DFT results

Ba3Au4 in Immm | r²SCAN | volume 31.9 Å³/atom
hexagonal Nb2YB6 in P6/mmm, no. 191 | r²SCAN | volume 10.0 Å³/atom
tetragonal Ga6CoCa in P4/mmm, no. 123 | r²SCAN | volume 17.6 Å³/atom
monoclinic Al3Sc5 in C2/m, no. 12 | r²SCAN | volume 21.9 Å³/atom
DyCoSi in Pnma | r²SCAN | volume 16.5 Å³/atom; vs measured: volume 16.86 Å³/atom (diffraction)
Gd2Y3S6 in C2/m | r²SCAN | volume 23.2 Å³/atom
triclinic C12H22Cl2CoN2O12 in P-1, no. 2 | r²SCAN+U+rVV10 | volume 9.7 Å³/atom
Sc2Pd3Zn in P-3m1 | r²SCAN | volume 16.5 Å³/atom